Computed values

Formula & Symmetry & Case & measured & Functional & Remark & Result \\
\hline
Ac$_2$SiI$_2$ & P-3m1 & - & - & SCAN0 & - & calculated electronic band gap 1.59 eV \\
MnCoPd$_2$Ni$_8$ & P-1 & (001) plane strained biaxially by +1.6% & - & hybrid DFT (HSE06) & - & net spin moment 1.16 Bohr magnetons per atom \\
scheelite-type ScVO$_4$ & - & +1% biaxial strain in (001), no Poisson relaxation & unstrained ScVO4 (I41/amd): optical gap 3.49 eV (77 K, lowest band of the luminescence excitation spectrum) & DFT-PBEsol & - & calculated electronic band gap 2.37 eV \\
Fe3CoPtNi7 & Pmmm & - & - & r²SCAN+rVV10 & - & cell volume per atom 11.2 Å3/atom \\
NaLuTe$_2$ & P6$_3$/mmc & - & - & DFT-PBEsol & - & ΔE$_f$ -1.22 eV/atom \\
HfTaS3Te & P3m1 & - & - & MS-PBEl & doubtful & near-Fermi-level density of states (DOS, window half-width ≈ 0.2 eV) 0.488 states/eV per atom \\
ScRhPb & Pnma & - & - & MACE-MPA-0 (machine-learned potential) & - & compression modulus 78 GPa \\
TiMoReS$_6$ & Cm & - & - & SCAN+rVV10 & - & near-Fermi-level density of states (DOS, window half-width ≈ 0.2 eV) 0.170 states/eV per atom \\
La2ZnIrO6 & P2_1/c & - & - & DFT-PBEsol & - & net spin moment 0.09 Bohr magnetons per atom \\
Hf$_6$Ga$_2$C & P4/mmm & - & - & AM05 & - & near-Fermi-level density of states (DOS, window half-width ≈ 0.2 eV) 0.756 states/eV per atom \\
TlGaSTe & P3m1 & +2% biaxial strain in the (0001) plane & - & vdW-DF3-opt1 & - & near-Fermi-level density of states (DOS, window half-width ≈ 0.2 eV) 0.123 states/eV per atom; strain energy E$_s$ 3.762 meV per atom; average in-plane normal stress (+ tensile, − compressive) 1.151 GPa \\
MnFe9CoPt & I4/mmm & I4/mmm order with 0% unlike pairs & - & PBEsol+DMFT & - & maximum dynamically screened moment of a d shell in the paramagnetic state 3.012 Bohr magnetons; highest instantaneous on-site magnetic moment of the d electrons 3.342 Bohr magnetons \\
AgHg$_2$InS$_4$ & Cm & - & - & TASK & - & photon energy at which the absorption coefficient reaches 10 μm⁻¹ 2.654 eV; optical reflectance for 589 nm light 20.17 %; index of refraction n for 589 nm light 2.585; extinction coefficient at 589 nm 0.315; index of refraction n for 193 nm light 2.191; extinction coefficient at 193 nm 0.968 \\
Ce$_2$MoO$_6$ & I-42m & - & - & DFT-PBEsol & - & ΔE$_f$ -2.83 eV/atom \\
Mn$_2$CdGa & P4/mmm & - & - & DFT-PBEsol & - & near-Fermi-level density of states (DOS, window half-width ≈ 0.2 eV) 0.613 states/eV per atom; avg. Fermi velocity v$_F$ 3.670 10⁵ m/s; spin polarization around the Fermi energy -39.64 %; highest spin magnetic moment among all atomic sites 2.841 Bohr magnetons; spin-orbit-induced magnetic anisotropy energy (positive for an easy axis) 0.237 meV per atom; MAE density (easy axis if positive) 2.617 MJ/m³ \\
Zn$_2$SeS & Pmc2$_1$ & - & - & SevenNet-l3i5+D3(BJ) (machine-learned potential) & - & cell volume per atom 21.1 Å3/atom \\
nine-layer rhombohedral BaRuO$_3$ & - & uniaxial strain ε = -0.75% along [1-100] & - & SevenNet-l3i5 (machine-learned potential) & - & strain energy E$_s$ 0.300 meV per atom; uniaxial stress (tension positive) -0.892 GPa \\
O2BrF & Cc & at 1 GPa & - & r²SCAN+D3(BJ) & - & cell volume per atom 15.0 Å3/atom \\
Ge2ZrSnO6 & Pm & - & - & SevenNet-l3i5 (machine-learned potential) & - & cell volume per atom 14.4 Å3/atom \\
YAl$_3$O$_6$ & R-3 & - & - & LAK & - & directionally averaged hole effective mass (harmonic mean) 1.419 mₑ \\
Al3B3N3SbP2 & P31m & -0.75% biaxial strain in the (0001) plane & - & DD-r²SCANH & - & calculated electronic band gap 1.49 eV \\
LaYAl2O6 & Pmma & Pmma order with 33% unlike pairs & - & DFT (r2SCAN) & - & ρ$_{calc}$ 5.965 g/cm³; nearest-neighbor distance averaged over all atoms 1.977 angstrom; a-axis length 5.282 angstrom; cell length b 7.491 angstrom; cell length c 5.316 angstrom \\
MgTe & P-3m1 & - & MgTe (F-43m): band gap 3.6 eV & MS-B86bl & - & calculated electronic band gap 2.58 eV \\
C$_6$H$_2$F$_4$ & P2$_1$/c & - & - & DFT (LDA) & - & ΔE$_f$ -0.69 eV/atom \\